Within PBE+D3(BJ), a sheet of Bi3SbTe6 in Cm (2 layers thick) is found to have a mean distance to the closest neighbouring atom of 3.062 Å, a thickness between the outermost atoms of 17.69 Å and an average layer spacing d_avg of 10.15 Å.

Within PBE, a NiCoSi2(0 1 0) slab in Pmc21 (5.8 Å thick film) is found to have a mean distance to the closest neighbouring atom of 2.232 Å, an extent of the slab's atomic coordinates along the surface normal of 4.856 Å and a min. internuclear distance of 2.201 Å.

a beta-nickel monoaluminide(1 1 0) slab (8.1 Å thick film) was studied in optB86b-vdW, where its work function equals 4.91 eV. Experimentally, it has a work function of 4.81 eV (CsCl structure (B2), (110) face, photoemission low-energy cutoff).

A neutral nitrogen vacancy (V_N) (next to 4 Ga) in Ga3InN2As2 in Amm2 (32-atom host supercell) was studied in LDA, where its average outward breathing displacement of the defect's nearest neighbours equals -0.195 Å and its displacement d_max of the most displaced host atom equals 0.555 Å.

CdHgS2 in P3m1 was studied in PBEsol, where its cell parameter a equals 4.149 Å and its unit-cell parameter c equals 20.26 Å.

A carbon-on-arsenic substitution (C_As) (next to 2 Ga and 2 In) in Ga3InAs3Sb in Cm (x_C = 16.7%) was studied in PBEsol, where its cell parameter a equals 13.43 Å, its unit-cell edge length b equals 4.022 Å, its unit-cell parameter c equals 7.074 Å, its mean dopant–neighbour distance over the 4 closest atoms equals 2.096 Å and its volume change per atom equals -7.486 %.

Within PBE+D3(BJ), an antimony-on-tellurium substitution (Sb_Te) in W2Se3Te in P3m1 (1 of 4 replaced) is found to have a ΔE_sub of 1.12 eV.

Within r2SCAN, Ir3Te2Se4 in Cm is found to have an average distance between Te and its 3 nearest neighbours of 2.619 Å and an average distance between Se and its 3 nearest neighbours of 2.521 Å.

a Ni2Pd3Co(1 0 0) slab in C2/m (12.8 Å thick film) was studied in LDA, where its magnetization M equals 0.72 μ_B/atom.

An arsenic-on-phosphorus substitution (As_P) in HgNa4P2 in R-3m (1 of 8 replaced) was studied in WC (remark: doubtful: it includes the strain energy of another functional's geometry), where its ΔE_sub equals -0.08 eV.

A (1 0 0) slab of PbBr2 (lead bromide) in P42/mnm (14.1 Å thick film) was studied in PBEsol, where its surface energy σ equals 0.14 J/m².

a bct indium(1 1 0) slab (14.6 Å thick film) was studied in LDA, where its work function equals 3.99 eV. When In (I4/mmm) is measured, the work function is 4.12 eV.